DFT results

Hf5ZrN4 (space group Pm)
functional: DFT-PBE
cell volume per atom: 14.1 Å³/atom

ordered In0.75Al0.25P0.75Sb0.25 (space group Pmm2)
functional: DFT-PBEsol
cell volume per atom: 26.0 Å³/atom

ordered Mg0.5Zn0.5Te (space group Pmn21)
functional: PW91
cell volume per atom: 32.5 Å³/atom

ordered Rb0.5K0.5LaTe2 (space group C2/m)
functional: DFT-PBE
cell volume per atom: 40.8 Å³/atom

lead aluminate (space group Ama2)
functional: SevenNet-0+D3(BJ) (machine-learned potential)
cell volume per atom: 14.3 Å³/atom
lab value: volume = 14.14 Å³/atom (diffraction)

Cr2S4Ti (space group C2/m)
functional: MACE-MPA-0 (machine-learned potential)
cell volume per atom: 17.1 Å³/atom

ordered LiBr0.5Cl0.5 (space group P4/mmm)
functional: DFT-PBE
cell volume per atom: 19.1 Å³/atom

fcc palladium
functional: DFT-PBE
cell volume per atom: 15.4 Å³/atom
lab value: volume = 14.71 Å³/atom (diffraction)